BaScO3 (Pm-3m), (100) surface | r2SCAN meta-GGA | γ_surf: 0.92 J m⁻²
Mn5C2 (C2/c) | r2SCAN meta-GGA | crystallographic density Dx: 6.85 g/cm³ | formation energy ΔEcp relative to the most competing phases: 79 meV/atom | cohesive energy per atom: 4.48 eV per atom | density of states at the Fermi level: 0.37 per eV per atom; vs measured: density 7.36 g/cm³ (X-ray)
Ti5Ga3 (I4/mcm) | r2SCAN meta-GGA | crystallographic density Dx: 5.65 g/cm³ | formation energy ΔEcp relative to the most competing phases: 52 meV/atom | cohesive energy per atom: 4.45 eV per atom | density of states at the Fermi level: 0.62 per eV per atom
Ag2GaBO4 (I-4) | r2SCAN meta-GGA | crystallographic density Dx: 6.65 g/cm³ | formation energy ΔEcp relative to the most competing phases: 77 meV/atom | cohesive energy per atom: 4.74 eV per atom
CrVO4 (Cmmm) | r2SCAN+U | volume per atom: 9.7 Å3/atom; vs measured: CrVO4 (Cmcm): volume 11.38 Å³/atom (diffraction)
LiV3O3F7 (P1) | r2SCAN+U | E_form: -2.90 eV per atom
CaNi2Ge2(001) surface (I4/mmm), alternative termination, non-spin-polarized | GGA-PBEsol | E_vac − EF: 2.51 eV
CaZrN2 (R-3m) | r2SCAN meta-GGA | crystallographic density Dx: 4.98 g/cm³ | formation energy ΔEcp relative to the most competing phases: -158 meV/atom | cohesive energy per atom: 6.10 eV per atom
NaSb (P21/c) | HSE06 hybrid DFT | calculated smallest direct gap: 1.08 eV; vs measured: band gap 0.82 eV
CoPSe (Pbca) | r2SCAN meta-GGA | E_form: -0.47 eV per atom
Ti6IrGa (Pm-3) | derived from VASP (r2SCAN) and from the RPA on formation and cohesion (on r2SCAN's orbitals) | formation energy difference (RPA − DFT): 0.104 eV per atom
Hf3VMn8 (P3m1) | r2SCAN meta-GGA | modulus of rigidity (G): 92 GPa | Young's modulus: 204 GPa
AgMg2InTe4 (I-42m) | r2SCAN meta-GGA | E_form: -0.71 eV per atom
CaV3O5 (P2_1/m) | r2SCAN+U | crystallographic density Dx: 4.77 g/cm³ | formation energy ΔEcp relative to the most competing phases: 16 meV/atom
Gd5Au2Te (I4/mcm) | r2SCAN meta-GGA | bulk modulus K: 60 GPa
CaGeTe2 (Pm) | r2SCAN meta-GGA | bulk modulus K: 33 GPa